We ran derived from a Pourbaix diagram (r²SCAN, with tabulated energies of ions and oxides) on Fe8S7Cl (P4mm) and found that its maximum aqueous decomposition free energy per iron atom between −0.2 and 0.2 V at pH 0 is 1.08 eV.